Simulation summary

[r2SCAN meta-GGA] Sc5Pd4Si6 (space group Immm): highest phonon frequency = 471 cm-1, mean phonon frequency = 229 cm-1, Debye temperature of the mean phonon frequency = 440 K, widest phonon gap = 55 cm-1, zero point energy = 42.6 meV/atom, isochoric specific heat at 298 K = 0.407 J/(g K)
[r2SCAN meta-GGA] B6O (space group R-3m, no. 166): highest phonon frequency = 1166 cm-1, mean phonon frequency = 750 cm-1, Debye temperature of the mean phonon frequency = 1438 K, widest phonon gap = 67 cm-1, zero point energy = 139.4 meV/atom, isochoric specific heat at 298 K = 0.872 J/(g K)
[r2SCAN meta-GGA] BiGaO3 (space group R3c): highest phonon frequency = 690 cm-1, mean phonon frequency = 306 cm-1, Debye temperature of the mean phonon frequency = 588 K, widest phonon gap = 20 cm-1, zero point energy = 57.0 meV/atom, isochoric specific heat at 298 K = 0.310 J/(g K)
[r2SCAN meta-GGA] Li2ZrN2 (space group P-3m1): highest phonon frequency = 702 cm-1, highest longitudinal phonon frequency at gamma = 693 cm-1, mean phonon frequency = 416 cm-1, Debye temperature of the mean phonon frequency = 798 K, widest phonon gap = 0 cm-1, zero point energy = 77.4 meV/atom
[r2SCAN meta-GGA] NaNdO2 (space group I41/amd): highest phonon frequency = 575 cm-1, highest longitudinal phonon frequency at gamma = 570 cm-1, mean phonon frequency = 257 cm-1, Debye temperature of the mean phonon frequency = 492 K, widest phonon gap = 0 cm-1, zero point energy = 47.7 meV/atom
[r2SCAN meta-GGA] Al2O12Se3 (space group R-3, no. 148): highest phonon frequency = 1046 cm-1, highest longitudinal phonon frequency at gamma = 1046 cm-1, mean phonon frequency = 450 cm-1, Debye temperature of the mean phonon frequency = 864 K, widest phonon gap = 295 cm-1, zero point energy = 83.7 meV/atom
[r2SCAN meta-GGA] Gd2ReO5 (space group P4/n): highest phonon frequency = 780 cm-1, mean phonon frequency = 320 cm-1, Debye temperature of the mean phonon frequency = 613 K, widest phonon gap = 44 cm-1, zero point energy = 59.5 meV/atom, isochoric specific heat at 298 K = 0.274 J/(g K)
[r2SCAN+U] GaIrMnO6 (space group C2/c, no. 15) (remark: may be too low, without LO-TO splitting): highest phonon frequency = 694 cm-1
[r2SCAN meta-GGA] bcc Ta: highest phonon frequency = 168 cm-1, mean phonon frequency = 114 cm-1, Debye temperature of the mean phonon frequency = 219 K, widest phonon gap = 0 cm-1, zero point energy = 21.3 meV/atom, isochoric specific heat at 298 K = 0.134 J/(g K) [experiment: Debye temperature = 247 K (extrapolated to infinite temperature)]
[r2SCAN+rVV10] SnSe2 (space group R-3m): highest phonon frequency = 261 cm-1, highest longitudinal phonon frequency at gamma = 260 cm-1, mean phonon frequency = 137 cm-1, Debye temperature of the mean phonon frequency = 264 K, widest phonon gap = 0 cm-1, zero point energy = 25.6 meV/atom [experiment: SnSe2 (1T, CdI2-type, P-3m1): Debye temperature = 180 K (powder, calorimetric, low-temperature heat capacity)]
[r2SCAN meta-GGA] BaNbO6V (space group P3, no. 143): highest phonon frequency = 836 cm-1, highest longitudinal phonon frequency at gamma = 836 cm-1, mean phonon frequency = 364 cm-1, Debye temperature of the mean phonon frequency = 699 K, widest phonon gap = 21 cm-1, zero point energy = 67.8 meV/atom
[r2SCAN+U] Mn2TiO6 (space group P-31m): highest phonon frequency = 774 cm-1, mean phonon frequency = 424 cm-1, Debye temperature of the mean phonon frequency = 813 K, widest phonon gap = 14 cm-1, zero point energy = 78.8 meV/atom, isochoric specific heat at 298 K = 0.624 J/(g K)
[r2SCAN meta-GGA] BaCu2O2 (space group I41/amd, no. 141): highest phonon frequency = 638 cm-1, highest longitudinal phonon frequency at gamma = 638 cm-1, mean phonon frequency = 241 cm-1, Debye temperature of the mean phonon frequency = 463 K, widest phonon gap = 185 cm-1, zero point energy = 44.9 meV/atom
[r2SCAN+rVV10] Br2Cl4PtTl2 (space group I4/mmm, no. 139): highest phonon frequency = 339 cm-1, mean phonon frequency = 131 cm-1, Debye temperature of the mean phonon frequency = 252 K, widest phonon gap = 68 cm-1, zero point energy = 24.5 meV/atom, isochoric specific heat at 298 K = 0.236 J/(g K)
[r2SCAN+U] In2AlCrO6 (space group R3): highest phonon frequency = 698 cm-1, highest longitudinal phonon frequency at gamma = 688 cm-1, mean phonon frequency = 388 cm-1, Debye temperature of the mean phonon frequency = 744 K, widest phonon gap = 18 cm-1, zero point energy = 72.1 meV/atom
[r2SCAN meta-GGA] AlFeHfIr (space group F-43m, no. 216): highest phonon frequency = 360 cm-1, highest longitudinal phonon frequency at gamma = 321 cm-1, mean phonon frequency = 207 cm-1, Debye temperature of the mean phonon frequency = 398 K, widest phonon gap = 50 cm-1, zero point energy = 38.6 meV/atom
[r2SCAN+U] Mn2P3O10 (space group P21/m) (remark: has imaginary modes; may be too low, without LO-TO splitting): highest phonon frequency = 1202 cm-1
[r2SCAN+rVV10] AgBaSSe2Y (space group Cmcm, no. 63): highest phonon frequency = 286 cm-1, highest longitudinal phonon frequency at gamma = 279 cm-1, mean phonon frequency = 135 cm-1, Debye temperature of the mean phonon frequency = 258 K, widest phonon gap = 7 cm-1, zero point energy = 25.1 meV/atom
[r2SCAN+rVV10] Ag2CdSnTe4 (space group I-42m, no. 121) (remark: may be too low, without LO-TO splitting): highest phonon frequency = 192 cm-1
[r2SCAN+rVV10] Ni2SbTe2 (space group P63/mmc, no. 194): highest phonon frequency = 230 cm-1, mean phonon frequency = 146 cm-1, Debye temperature of the mean phonon frequency = 280 K, widest phonon gap = 19 cm-1, zero point energy = 27.1 meV/atom, isochoric specific heat at 298 K = 0.241 J/(g K)
[r2SCAN+U] CeO3V (space group P21/c, no. 14): highest phonon frequency = 677 cm-1, mean phonon frequency = 327 cm-1, Debye temperature of the mean phonon frequency = 627 K, widest phonon gap = 86 cm-1, zero point energy = 60.8 meV/atom, isochoric specific heat at 298 K = 0.415 J/(g K)
[r2SCAN meta-GGA] Cl3La3O6W (space group P63/m, no. 176): highest phonon frequency = 776 cm-1, mean phonon frequency = 288 cm-1, Debye temperature of the mean phonon frequency = 552 K, widest phonon gap = 102 cm-1, zero point energy = 53.5 meV/atom, isochoric specific heat at 298 K = 0.334 J/(g K)
[r2SCAN meta-GGA] hexagonal CW (space group P-6m2, no. 187): highest phonon frequency = 756 cm-1, mean phonon frequency = 425 cm-1, Debye temperature of the mean phonon frequency = 814 K, widest phonon gap = 248 cm-1, zero point energy = 79.0 meV/atom, isochoric specific heat at 298 K = 0.177 J/(g K) [experiment: Debye temperature = 453 K]
[r2SCAN meta-GGA] PbHfO3 (space group Pbam): highest phonon frequency = 800 cm-1, mean phonon frequency = 271 cm-1, Debye temperature of the mean phonon frequency = 519 K, widest phonon gap = 36 cm-1, zero point energy = 50.3 meV/atom, isochoric specific heat at 298 K = 0.241 J/(g K)